## Mn3WO6 (space group R-3)
r2SCAN+rVV10 results
remark: not the ground state
E_onset (α = 10 μm⁻¹): 1.438 eV
reflectivity R(λ = 589 nm): 22.84 %
n at 589 nm: 2.193
optical constant k at λ = 589 nm: 1.083
n at 193 nm: 2.103
optical constant k at λ = 193 nm: 0.976

## InAlBP3 (space group Pmn21, #31)
DFT-r2SCAN results
electron band mass: 0.37 m_0

## RhMnNi2Se8 (space group C2/m, #12)
r2SCAN+rVV10 results
remark: not the ground state
average bond length from Ni to its 6 closest atoms: 2.395 Å
average bond length from Mn to its 6 closest atoms: 2.475 Å

## SrCaGa4O8 (space group Imm2, #44), neutral O vacancy (site 2 of 3), 28-atom simulation cell, with respect to the elemental phases
r2SCAN+D3(BJ)-ATM results
formation enthalpy: 4.02 eV

## Pd8Al2Sb (space group C2/m), (100) surface, 13.2 Å film
SG4 results
calculated band gap: 0.00 eV

## Nb3TiC2Sn2 (space group P3m1, #156), Al replacing Sn (next to 6 Nb and 6 Sn), 1-in-8 replacement
DFT-r2SCAN results
a: 3.201 Å
unit cell dimension c: 13.91 Å
⟨dNN⟩ (dopant site, 12-fold coordination): 3.072 Å
relative change in volume per atom: -1.590 %

## Zr3Ti2Zn (space group P4/mmm, #123)
PET-MAD-S 1.6 (machine-learned potential) results
Hill-averaged shear modulus GH: 27.01 GPa
Young's modulus (Voigt–Reuss–Hill average): 73.47 GPa
C11: 127.7 GPa
C12: 57.59 GPa
C13: 80.03 GPa
C33: 96.87 GPa

## AuAg2 (space group Immm, #71), Pd replacing Au, 1-in-9 replacement
DFT-r2SCAN results
substitution energy: -0.20 eV

## Fe2Pd8Ag, (100) thin film, around 13 Å in thickness, indices relative to the ordered structure's axes
DFT-HSE06 results
calculated band gap: 0.00 eV

## TiSn3SAsSe6 (space group Cm), close pair
HISS results
remark: doubtful: it includes the strain energy of another functional's geometry
pair interaction energy (negative = attractive): -1.282 eV

## La6As3Bi2Sb (space group C2/m, #12)
SevenNet-l3i5 (machine-learned potential) results
compression modulus: 54 GPa

## Zr4Ag (space group I4/m)
EAM (force field) results
remark: doubtful: it relaxed to a cell whose proportions differ from the given one's by over 8%
atomic volume: 22.2 Å3/atom

## Nb2W2S7Te (space group P1, #1), neutral Nb vacancy (4-fold site), 24-atom supercell
HSE06+D3(BJ) results
near-Fermi-level density of states (DOS, window half-width ≈ 0.4 eV): 0.270 states/eV per atom

## tetragonal PbTiO3
DFT-r2SCAN results
C44: 59.04 GPa
Poisson's ratio from the Hill-averaged bulk and shear moduli: 0.251
polycrystalline longitudinal sound velocity: 4.046 km/s
vt (polycrystal): 2.333 km/s
elastic Debye temperature θD: 327.7 K
measured: C44 65 GPa (perovskite, 300 K, Brillouin scattering), Poisson's ratio 0.2 (perovskite, ceramic, approximate), Debye temperature 337 K (polycrystal, calorimetric, specific heat)

## Sr3HfGe2O9 (space group P-3m1, #164), Bi replacing Ge, 1-in-6 replacement
MS-B86bl results
calculated largest spacing between adjacent energy levels near the Fermi level: 2.150 eV
calculated highest occupied to lowest unoccupied eigenvalue gap: 0.000 eV

## Ti6ZnGa (space group P4/mmm, #123)
MS1 results
near-Fermi-level density of states (DOS, window half-width ≈ 0.4 eV): 1.069 states/eV per atom

## Ca3Ni4In4 (space group I-43m), (001) surface, 11.5 Å film
DFT-PBEsol results
γ_surf: 1.23 J m-2

## FeCo2B4 (space group Immm, #71)
DFT-HSE06 results
calculated band gap: 0.00 eV

## Sc4GeN3 (space group P63/mmc, #194)
vdW-DF-cx results
near-Fermi-level density of states (DOS, window half-width ≈ 0.4 eV): 0.181 states/eV per atom

## CuAgCdGeTe4 (space group C2, #5)
WC results
calculated band gap: 0.00 eV

## Mg3La4Zn (space group P4/mmm, #123), neutral Zn on the La site (14-fold site), 32-atom simulation cell, with respect to the elemental phases
DFT-HSE06 results
remark: doubtful: it includes the strain energy of another functional's geometry
formation enthalpy: 0.94 eV

## Pd2AgCu9Sn4 (space group Pm, #6), Au replacing Cu (site 3 of 9), 1-in-18 replacement
r2SCAN+D3(BJ)-ATM results
near-Fermi-level density of states (DOS, window half-width ≈ 0.4 eV): 0.285 states/eV per atom

## LaBi2Sb2 (space group Cmcm, #63), (001)-oriented surface, t_film = 7.1 Å
DFT-HSE06 results
near-Fermi-level density of states (DOS, window half-width ≈ 0.2 eV): 0.424 states/eV per atom

## SrCaO2 (space group P4/mmm, #123), (110)-oriented surface, t_film = 7.4 Å
DFT (LDA) results
ionisation energy: 3.48 eV

## TiAu2Al, (110) thin film, ~9 Å thick, outermost Al replaced by Ga
DFT-PBEsol results
⟨dNN⟩: 2.697 Å
height difference Δz between the highest and lowest atoms: 7.165 Å
separation between a replacement atom and the closest atom in the rest of the thin film: 2.760 Å

## Ti2ZnN (space group P63/mmc, #194), B replacing N, 1-in-8 replacement
DFT-r2SCAN results
near-Fermi-level density of states (DOS, window half-width ≈ 0.4 eV): 0.517 states/eV per atom

## CuIrS2 (space group P21/m, #11)
DFT (LDA) results
electron band mass: 0.34 m_0

## YSc4Ir5 (space group P4/mmm, #123), neutral Y on the Sc site (8-fold site), 40-atom simulation cell, with respect to the elemental phases
r2SCAN+SOC results
remark: doubtful: it includes the strain energy of another functional's geometry
formation enthalpy: 0.87 eV

## Ge3Si6C (space group R3m, #160)
DFT-PBEsol results
a: 3.749 Å
unit cell dimension c: 46.25 Å
crystal density: 3.526 g/cm^3
⟨dNN⟩: 2.238 Å
minimum interatomic distance: 1.907 Å

## Ag5Al3 (space group R3m, #160)
DFT-r2SCAN results
a: 2.923 Å
unit cell dimension c: 54.10 Å

## BaSr2Ag3O6 (space group C2/m, #12)
DFT-r2SCAN results
crystal density: 6.543 g/cm^3
⟨dNN⟩: 2.249 Å
a: 9.188 Å
b-axis length: 5.976 Å
unit cell dimension c: 6.889 Å
lattice parameter β (conventional cell): 100.7 °

## Ca3RhGa3Ge2 (space group P-62m, #189), (10-10)-oriented surface, t_film = 17.8 Å
DFT-HSE06 results
near-Fermi-level density of states (DOS, window half-width ≈ 0.2 eV): 0.482 states/eV per atom